Calculated properties

## Pt3Se4Te2 (space group #156), (0001) biaxial strain, ε = -2%
r2SCAN+rVV10 results
near-Fermi-level density of states (DOS, window half-width ≈ 0.2 eV): 0.282 states/eV per atom

## indium manganese oxide (InMnO3) (space group #194), in the InCoO3 lattice
DFT-PBEsol results
near-Fermi-level density of states (DOS, window half-width ≈ 0.2 eV): 0.163 states/eV per atom
spin polarization near EF: -18.28 %
largest local spin magnetic moment μ_spin: 3.316 μB
expt.: unstrained InMnO3 (hexagonal manganite, P63cm): ordered moment = 3.25 μB (for Mn, 1.5 K, neutron powder diffraction)

## KLaNb2O6 (space group P4/mmm)
vdW-DF-cx results
near-Fermi-level density of states (DOS, window half-width ≈ 0.2 eV): 0.278 states/eV per atom

## Co-Ni-Cu compound CoNiCu (space group #107)
DFT-PBEsol results
near-Fermi-level density of states (DOS, window half-width ≈ 0.2 eV): 0.868 states/eV per atom
avg. Fermi velocity vF: 3.262 10⁵ m/s
spin polarization near EF: -63.49 %
largest local spin magnetic moment μ_spin: 1.667 μB

## InBNSb (space group #156), in the InBNAs lattice
DFT-r2SCAN results
near-Fermi-level density of states (DOS, window half-width ≈ 0.2 eV): 0.086 states/eV per atom
C11: 282.7 GPa
C12: 153.2 GPa
C13: 110.5 GPa
C33: 431.1 GPa
C44: -11.53 GPa

## lanthanum boride (LaB2) (space group #191), (11-20) biaxial strain, ε = -1.5%
DFT-PBE results
near-Fermi-level density of states (DOS, window half-width ≈ 0.2 eV): 0.527 states/eV per atom
avg. Fermi velocity vF: 5.479 10⁵ m/s
mean in-plane stress σ∥ (positive = tensile): -4.161 GPa

## HfTiN2 (space group C2/m)
DFT-r2SCAN results
near-Fermi-level density of states (DOS, window half-width ≈ 0.2 eV): 0.312 states/eV per atom

## Be2RuPt (space group P4/mmm), at 8 GPa
DFT-PBE results
near-Fermi-level density of states (DOS, window half-width ≈ 0.2 eV): 0.566 states/eV per atom
avg. Fermi velocity vF: 5.146 10⁵ m/s

## Mn-Fe-Pd-Ni compound MnFePd3Ni3 (space group #99)
r2SCAN+rVV10 results
near-Fermi-level density of states (DOS, window half-width ≈ 0.2 eV): 0.512 states/eV per atom
spin polarization near EF: -43.55 %
largest local spin magnetic moment μ_spin: 3.946 μB

## lithium gold antimonide (LiAuSb) (space group #129), (100) biaxial strain, ε = -1%
DFT-PBEsol results
near-Fermi-level density of states (DOS, window half-width ≈ 0.2 eV): 0.472 states/eV per atom
strain energy Es: 1.171 meV atom⁻¹
mean in-plane stress σ∥ (positive = tensile): -0.765 GPa

## In-Cu compound In2Cu (space group #225), at 20 GPa, starting from the Fm-3m structure
SCAN results
near-Fermi-level density of states (DOS, window half-width ≈ 0.2 eV): 0.238 states/eV per atom
avg. Fermi velocity vF: 14.10 10⁵ m/s

## zirconium molybdenum nitride (ZrMoN2) (space group #166), (0001) biaxial strain, ε = +1.5%
WC results
near-Fermi-level density of states (DOS, window half-width ≈ 0.2 eV): 0.575 states/eV per atom

## L12 AlPt3, in the Pt3In lattice
DFT-PBE results
near-Fermi-level density of states (DOS, window half-width ≈ 0.2 eV): 0.761 states/eV per atom
avg. Fermi velocity vF: 3.580 10⁵ m/s

## magnesium tin cadmium sulfide (MgSn2CdS4) (space group #65), under 2 GPa
DFT-r2SCAN results
near-Fermi-level density of states (DOS, window half-width ≈ 0.2 eV): 0.126 states/eV per atom

## Ir-Co compound Ir3Co7 (space group #156), under 5 GPa
DFT-r2SCAN results
near-Fermi-level density of states (DOS, window half-width ≈ 0.2 eV): 0.860 states/eV per atom
spin polarization near EF: -37.91 %
largest local spin magnetic moment μ_spin: 2.000 μB

## orthorhombic NiGe (space group Pnma), +0.8% biaxial strain in the (001) plane
DFT-PBEsol results
near-Fermi-level density of states (DOS, window half-width ≈ 0.2 eV): 0.285 states/eV per atom

## RhCuAl (space group P3m1), at 9 GPa
PBEsol+SOC results
near-Fermi-level density of states (DOS, window half-width ≈ 0.2 eV): 0.440 states/eV per atom
avg. Fermi velocity vF: 5.635 10⁵ m/s

## MoVGeSi3 (space group #38)
DFT-PBEsol results
near-Fermi-level density of states (DOS, window half-width ≈ 0.2 eV): 0.361 states/eV per atom

## zirconium phosphide (ZrP) (space group #225), under 5 GPa
DFT-r2SCAN results
near-Fermi-level density of states (DOS, window half-width ≈ 0.2 eV): 0.432 states/eV per atom
avg. Fermi velocity vF: 8.383 10⁵ m/s

## HfWS2Te2 (space group #187), in the WReS2Te2 lattice
DFT (LDA) results
near-Fermi-level density of states (DOS, window half-width ≈ 0.2 eV): 0.451 states/eV per atom

## zirconium nitride (ZrN) (space group #194), -3% [1-100] uniaxial strain
DFT-PBEsol results
near-Fermi-level density of states (DOS, window half-width ≈ 0.2 eV): 0.284 states/eV per atom

## Li-Sc-Ta compound Li2ScTa (space group #25), +0.75% [100] uniaxial strain
DFT-PBE results
remark: doubtful: the average over energy may be far from the value at the Fermi level itself, and can even change the other way
near-Fermi-level density of states (DOS, window half-width ≈ 0.2 eV): 0.739 states/eV per atom

## NbTaCN (space group #160)
WC results
near-Fermi-level density of states (DOS, window half-width ≈ 0.2 eV): 0.294 states/eV per atom
avg. Fermi velocity vF: 7.780 10⁵ m/s

## Pd3CoGe2Si2 (space group #6)
DFT-PBEsol results
near-Fermi-level density of states (DOS, window half-width ≈ 0.2 eV): 0.293 states/eV per atom